Computed values

formula, space group, system, experimental value, theory, remark, result
Zn2CdS3, P3m1, (0001) plane strained biaxially by +1.2%, -, GW (G₀W₀@PBEsol), -, calculated minimum direct band gap 2.177 eV
M-YTaO4, C2/c, -, "formation enthalpy -2067 kJ/mol (powder, 298 K, oxide melt solution calorimetry)", LDA, -, heat of formation -3.85 eV atom⁻¹
cubic CsGeCl3, Pm-3m, -, "CsGeCl3 (R3m): highest zone-centre phonon 237 cm⁻¹ (powder, unpolarised Raman)", rev-vdW-DF2, without LO-TO splitting, highest optical phonon frequency at Γ 109 cm-1
1T-titanium(IV) selenide, -, -, -, LDA, -, D(E) averaged from about 0.2 eV below to about 0.2 eV above EF 0.320 states/eV per atom; avg. Fermi velocity vF 4.533 10⁵ m/s
aluminium trichloride (AlCl3), C2/m, (001) plane strained biaxially by +1.5%, unstrained AlCl3 (C2/m): volume 22.09 Å³/atom (diffraction), MACE-MPA-0+D3(BJ) (machine-learned potential), -, average volume per atom 23.4 Å³/atom
CuPtCoFe5, P4/mmm, -, -, SevenNet-0 (machine-learned potential), without LO-TO splitting, highest optical phonon frequency at Γ 289 cm-1
TaAsO, C2/m, -, -, PBEsol, -, calculated band-gap energy 0.00 eV
Ga2AlAs3, I-4m2, +1% uniaxial strain along [110], -, SevenNet-l3i5+D3(BJ) (machine-learned potential), -, energy difference ΔE with respect to the unstrained lattice 0.361 meV per atom; uniaxial stress σ (positive in tension) 0.512 GPa
Fe3RhCo2, Pmma, "+1.6% uniaxial strain along [001], other dimensions held", -, PBE, -, D(E) averaged from about 0.4 eV below to about 0.4 eV above EF 0.819 states/eV per atom; spin polarization near the Fermi level -58.10 %; highest spin magnetic moment among all atomic sites 2.978 Bohr magnetons; energy difference ΔE with respect to the unstrained lattice 2.101 meV per atom; uniaxial stress σ (positive in tension) 3.786 GPa
tellurium(II) bromide (TeBr2), P4_2/mnm, at a pressure of 2 GPa, -, r²SCAN+D4, -, average volume per atom 36.6 Å³/atom
BiAlPd4Y4, P4/m, uniaxial [100] strain of +3%, -, revTPSS, -, calculated band-gap energy 0.00 eV
high quartz (silicon(IV) oxide), -, "ε_biax = +1.6% in the (10-10) plane, all other strains zero", -, PBE, -, average distance from each atom to its closest neighbor 1.635 Å; distance from silicon to the closest atom in its first coordination shell 1.634 Å; longest Si bond length in the first coordination shell 1.638 Å